As measured, UReB3 (P63/mmc) has a volume of 11.40 Å³/atom (diffraction). hybrid DFT (HSE06) gives UReB3 (P63/mmc, No. 194) a V/N of 11.1 Å^3/atom.

PET-MAD-S 1.6 (machine-learned potential) predicts that Be2Cd3SSe4 (I-4m2, No. 119) has a V/N of 22.9 Å^3/atom.

vdW-DF2 predicts that Y3AsO6 (R-3) has a V/N of 15.3 Å^3/atom.

r²SCAN+rVV10 predicts that BaIrCu2 (R-3m, No. 166) has a V/N of 21.2 Å^3/atom.

DFT (PBEsol) gives TiPt3Al5 (Imm2) (+3% uniaxial strain along [100]) a V/N of 17.5 Å^3/atom.

HSE06+D3(BJ) predicts that AsI2 (P-1, No. 2) has a V/N of 35.3 Å^3/atom.

DFT (r2SCAN) predicts that γ-germanium(IV) nitride (Fd-3m, No. 227) ((110) biaxial strain, ε = -0.8%) has a V/N of 9.8 Å^3/atom.

DFT (PBEsol) gives BaSrGeS4 (P21/m, No. 11) a V/N of 25.8 Å^3/atom.

DFT (r2SCAN) gives PdPtOCl2 (C2/c, No. 15) a V/N of 20.4 Å^3/atom.

DFT (PBEsol) gives Ni3O4 (Cmmm, No. 65) ((001) biaxial strain, ε = -1.5%) a V/N of 9.2 Å^3/atom.

DFT (LDA) predicts that C4Cl6 (C2/m) (remark: doubtful: it relaxed to a cell whose proportions differ from the given one's by over 8%) has a V/N of 20.1 Å^3/atom.

HISS gives Hf4MnPd3 (P4/mmm, No. 123) a V/N of 17.6 Å^3/atom.

DFT (r2SCAN) gives CaSc2HfO6 (P4/mmm) a V/N of 12.4 Å^3/atom.

DFT (PBEsol) gives NaBiS2 (P4/mmm) a V/N of 22.4 Å^3/atom.

DFT (r2SCAN) predicts that strontium hexaboride (SrB6) (Pm-3m, No. 221) has a V/N of 10.5 Å^3/atom.

WC predicts that CuMn2Se4 (Fd-3m, No. 227) (all spins aligned parallel) (remark: doubtful) has a V/N of 20.0 Å^3/atom.

SevenNet-l3i5 (machine-learned potential) gives Ba2GdSbO6 (Fm-3m) a V/N of 15.8 Å^3/atom.

hybrid DFT (HSE06) gives CuAuSn6 (R-3) a V/N of 24.4 Å^3/atom.

MACE-MPA-0 (machine-learned potential) gives Mo3Ru2 (R-3m, No. 166) a V/N of 15.3 Å^3/atom.

r²SCAN+D3(BJ) predicts that HfTaNb2S8 (C2/m, No. 12) has a V/N of 20.0 Å^3/atom.

In experiments on MoIr (Pmma), the volume is 14.64 Å³/atom (diffraction). PET-OMAD-S (machine-learned potential) predicts that B19 MoIr has a V/N of 14.5 Å^3/atom.

rVV10 predicts that C8H6Se2 (P21/c, No. 14) (at 4 GPa) has a V/N of 10.2 Å^3/atom.

hybrid DFT (HSE06) predicts that Mg2Cd5Te7 (R3m, No. 160) ((0001) biaxial strain, ε = +0.75%) has a V/N of 35.2 Å^3/atom.

CHGNet 0.3.0 (machine-learned potential) predicts that La3Y2LuO9 (P3m1) (-1.5% biaxial strain in the (10-10) plane) has a V/N of 15.0 Å^3/atom.

In experiments on YCuS2 (Pnma), the volume is 21.06 Å³/atom (diffraction). DFT (PBEsol) gives YCuS2 (P3m1, No. 156) a V/N of 19.5 Å^3/atom.

HISS predicts that LiAgGa2Se4 (I-4, No. 82) has a V/N of 23.9 Å^3/atom.

DFT (r2SCAN) gives ordered Hg0.5Zn0.5S0.5Se0.5 (R3m, No. 160) a V/N of 24.2 Å^3/atom.

Experimentally, unstrained Sr2Ta2O7 (Cmc21) has a volume of 13.84 Å³/atom (diffraction). DFT (r2SCAN) gives Sr2Ta2O7 (Cmc21) (+2% biaxial strain in the (001) plane) a V/N of 14.5 Å^3/atom.

AM05 predicts that B2 rhodium aluminide (Pm-3m, No. 221) ((001) biaxial strain, ε = -0.75%) has a V/N of 13.0 Å^3/atom.

DFT (r2SCAN) predicts that Al5GaPAs2Sb3 (Cm) has a V/N of 25.5 Å^3/atom.

SevenNet-l3i5 (machine-learned potential) predicts that Ba3AlO4F (I4/mcm) has a V/N of 17.4 Å^3/atom.

GFN1-xTB (tight binding) predicts that Cu6Sn (R-3m, No. 166) has a V/N of 14.1 Å^3/atom.